First-principles data

Formula & Symmetry & Functional & Result & measured \\
\hline
RbIn$_{11}$(PF$_6$)$_{12}$ & P$\bar{3}$m1 & r²SCAN & magnetic moment per atom 0.0 μB per atom & - \\
Ag$_2$AlBS$_4$ & I$\bar{4}$ & r2SCAN+rVV10 & volume per atom 18 Å3/atom & - \\
ordered Ba$_{0.75}$Sr$_{0.25}$O & Pm$\bar{3}$m & G₀W₀@r2SCAN, before the exciton & calculated G0W0 band gap without excitonic effects 4.05 eV & - \\
NbMn2 & P63/mmc & r²SCAN & heat of formation -0.1 eV atom⁻¹ & formation enthalpy -45.04 kJ/mol (C14 Laves, MgZn2-type, 298 K, drop isoperibolic calorimetry in Ni bath) \\